First-principles data

r2SCAN+U fit to orders, Monte Carlo predicts that F6FeKNi in Pmmm has an antiferromagnetic ordering temperature T_N by total-energy mapping of 283 K.
r2SCAN+U gives FeMnO3 in P-1 a transport spin polarization for the optimal current direction of 0.0 %, a largest altermagnetic splitting between spin-up and spin-down bands of 0.00 eV and a mean altermagnetic spin-splitting energy ⟨ΔE⟩ of 0.000 eV.
DFT (r2SCAN) gives CsRbTe in Pnma a calculated density of 3.86 g/cm3, an energy relative to competing phases of -17 meV/atom and a cohesive energy of 2.47 eV per atom.
DFT (PBE) gives cesium hexachloroniobate(V) (CsNbCl6) in F-43m a magnetization M of 0.00 μB/atom.
r2SCAN+D3 gives antimony trifluoride (SbF3) in R3m a mean atomic volume of 16.3 Å^3/atom. In experiments on SbF3 (Ama2), the volume is 16.76 Å³/atom (diffraction).
r2SCAN+U predicts that NaS2Yb in R-3m has a valence energy difference E(3+) − E(2+) of -1.54 eV per ion and a volume contraction on going from the divalent to the trivalent state of 3.7 %.
DFT (r2SCAN) predicts that the (111) face of perovskite-type BLaRh3 has a surface formation energy of 1.84 J m⁻².
r2SCAN+rVV10 gives CdSb2Sr in C2/m a mean atomic volume of 29.4 Å^3/atom.
r2SCANh predicts that CsLuO2 in R3m has a calculated energy band gap of 3.85 eV.
DFT (r2SCAN) predicts that CaGeZn in P63/mmc has a calculated density of 4.56 g/cm3, an energy relative to competing phases of -86 meV/atom, a cohesive energy of 3.10 eV per atom and a DOS at E_F of 0.10 per eV per atom.
DFT (r2SCAN) predicts that Ir2SnZr2 in P4/mbm has a modulus of rigidity of 64 GPa and an elastic modulus of 172 GPa.
r2SCAN+D4 predicts that ClH4NO2 in P-421m has a mean atomic volume of 9.1 Å^3/atom.